Calculated properties

Within GGA-PBEsol, RbLiPdF6 (P312) is found to have a static dielectric constant κ of 5.1.
Within GGA-PBEsol, CdBe4S2Se3 (Imm2) (+1.5% uniaxial strain along [010]) is found to have a static dielectric constant κ of 9.0.
As measured, unstrained MgTe (β, wurtzite, P63mc) has a static permittivity of 6.1. MgTe (F-43m) (+2% uniaxial strain along [001], other dimensions held) was studied in GGA-PBEsol, where its static dielectric constant κ equals 8.0.
Within r²SCAN, K2NaIrH6 (Fm-3m) (+0.8% biaxial strain in the (110) plane) is found to have a static dielectric constant κ of 8.2.
Within r2SCAN+D3(BJ), ordered Cs0.5Rb0.5NaCdO2 (Cm) is found to have a static dielectric constant κ of 11.4.
Ca3PbGa4O10 (P1) was studied in r²SCAN, where its static dielectric constant κ equals 22.4.
Within GGA-PBEsol, KMgBiCl6 (P312) is found to have a static dielectric constant κ of 7.7.
Within GGA-PBEsol, YSc3O8 (Cm) (+0.8% biaxial strain in the (010) plane) is found to have a static dielectric constant κ of 13.5.
CsCdCl2Br (P4/mmm) was studied in r²SCAN, where its static dielectric constant κ equals 11.2.
In experiments on unstrained MgSiN2 (Pna21), the static permittivity is 10 (powder). orthorhombic MgSiN2 (Pna21) (+1.2% uniaxial strain along [100]) was studied in r²SCAN, where its static dielectric constant κ equals 8.4.
In the lab, unstrained C (diamond, Fd-3m) shows a static permittivity of 5.7 (dc). diamond (C) (-2.4% uniaxial strain along [111]) was studied in r2SCAN+D4, where its static dielectric constant κ equals 5.7.
Within GGA-PBEsol, Li3AgCl4 (R3m) (+2% biaxial strain in the (0001) plane, other dimensions held) is found to have a static dielectric constant κ of 5.4.
Within GGA-PBEsol, K2GaF5 (P4/mmm) (on the lattice of K2AlF5) is found to have a static dielectric constant κ of 6.0.
Within GGA-PBEsol, Ba2Y2O5 (C2/m) (-1.5% uniaxial strain along [100]) is found to have a static dielectric constant κ of 17.1.
Rb2AuAs (Cmcm) was studied in r²SCAN (remark: doubtful), where its static dielectric constant κ equals 11.3.
RhAsSe (P213) (+0.75% biaxial strain in the (111) plane) was studied in GGA-PBEsol, where its static dielectric constant κ equals 26.5.